First-principles data

compound	space group	system	observed	functional	result
chalcopyrite copper aluminum disulfide	I-42d, No. 122	applied [100]–[001] shear of +4.5%	unstrained CuAlS2 (chalcopyrite, I-42d): band gap 3.5 eV	sX-LDA	calculated band gap 3.17 eV
Ba1 Ga4 O7	Pmn21, No. 31	(001) biaxial strain, ε = +1%	-	DFT (PBEsol)	hole conductivity effective mass (directional harmonic mean) 1.458 m_e; energy relative to the unstrained structure 0.472 meV/atom; average in-plane normal stress (+ tensile, − compressive) 0.772 GPa
Zr2Si	I4/mcm	-	volume 19.39 Å³/atom (diffraction)	OFR2	mean atomic volume 19.1 Å³/atom
Co2 Pt1 W1	I-4m2, No. 119	AFM, alternating (100) planes	-	OFR2	electronic DOS in a window of about ±0.4 eV centered on the Fermi energy 1.074 states/eV per atom; largest local spin magnetic moment μ_spin 0.891 μB
Pd2Co3Ni2	R3m	-	-	DFT (PBEsol)	mean atomic volume 11.8 Å³/atom
BeZn3S4	P-43m	-	-	DFT (PBEsol)	ΔHf -0.87 eV per atom
Be2 Se3 Zn1	Cc, No. 9	-	-	DFT (r2SCAN)	mean atomic volume 18.9 Å³/atom
Ag7 Ga1	Pmmm, No. 47	-	-	DFT (PBEsol)	bulk modulus B0 114 GPa
Al1 Se4 W1	C2/m, No. 12	-	-	PET-MAD-S 1.6 (machine-learned potential)	modulus of rigidity (Hill average) 38.39 GPa; VRH-averaged elastic modulus E 94.79 GPa; Poisson's ratio (Voigt–Reuss–Hill average) 0.235; speed of sound (longitudinal, polycrystalline) 4.065 km s⁻¹; S-wave velocity of the polycrystalline material 2.393 km s⁻¹; Debye temperature from elastic wave velocities 282.9 K
Cs2NiBr5	P4/mmm	-	-	DFT (PBEsol)	S-wave velocity of the polycrystalline material 1.373 km s⁻¹; Debye temperature from elastic wave velocities 138.2 K
Al1 B2 N2 P1	Imm2, No. 44	-	-	mTASK	electronic DOS in a window of about ±0.2 eV centered on the Fermi energy 0.104 states/eV per atom
germanium tetrafluoride	I-43m, No. 217	under 2 GPa	-	DD-r²SCANH	calculated minimum direct energy gap 12.37 eV; median optical transition energy E_med 21.16 eV